C5H8O3S (P-1): theory against experiment

Volume: experiment: 9.55 Å³/atom (293 K, diffraction) | calculated: r2SCAN+rVV10 8.98 Å³/atom